Simulation summary

Formula	Space group	System	Method	Result	expt.
O$_{12}$V$_{5}$	P-1	-	r2SCAN	maximum on-site magnetic moment 0.72 μB; saturation magnetization 0.06 T; ferromagnetic stabilization energy relative to the lowest competing magnetic order 1 meV per magnetic atom	-
O$_{11}$Sr$_{7}$Ti$_{2}$	I4/mmm	-	r2SCAN	V/N 14.9 Å^3/atom	-
BaCs$_{2}$I$_{6}$Sn	P4/mmm	-	HSEsol	V/N 52.7 Å^3/atom	-
Fe$_{2}$H$_{3}$KMo$_{2}$O$_{10}$	C2/m	-	r2SCAN+U	V/N 12.4 Å^3/atom	-
BiF$_{5}$ (bismuth pentafluoride)	Pmmn	-	r2SCAN+D4	calculated smallest direct band-gap energy E$_{g}$,dir 2.74 eV	-
As$_{2}$BaCa$_{2}$	P-3m1	-	r2SCAN+rVV10	calculated density 3.75 g/cm³; decomposition energy ΔE$_{d}$ (compound minus competing phases) -35 meV per atom; atomization energy per atom 3.97 eV per atom	-
CrO$_{5}$SiTi	P-1	-	r2SCAN+U	calculated smallest direct band-gap energy E$_{g}$,dir 1.50 eV	-
GePaPt	Cm	spin polarisation off	r2SCAN	heat of formation -0.97 eV per atom	-
NaGaO$_{2}$ (sodium gallate)	Pna2$_{1}$	-	HSE06	calculated smallest direct band-gap energy E$_{g}$,dir 4.66 eV	-
SrBeSiO4	P63	-	r2SCAN	net magnetization 0.00 Bohr magnetons per atom	-
LaCd4	I4/mmm	-	r2SCAN	calculated electronic band gap 0.00 eV	-
CaCoIn$_{2}$	Cmcm	-	r2SCAN	calculated density 6.15 g/cm³; decomposition energy ΔE$_{d}$ (compound minus competing phases) 215 meV per atom; atomization energy per atom 3.13 eV per atom; DOS at E$_{F}$ 0.50 per eV per atom	-
Cs$_{2}$WO$_{4}$ (cesium tungstate)	C2	-	r2SCAN+rVV10	V/N 22.8 Å^3/atom	-
Na2OsIr3B4	C2	no spin	r2SCAN	heat of formation -0.25 eV per atom	-
CsClO$_{4}$ (cesium perchlorate)	P2$_{1}$/m	-	r2SCAN	V/N 19.4 Å^3/atom	CsClO4 (F-43m): volume = 21.01 Å³/atom (diffraction)
AgC$_{2}$Mn$_{6}$Zn	Fm-3m	-	r2SCAN	heat of formation -0.07 eV per atom	-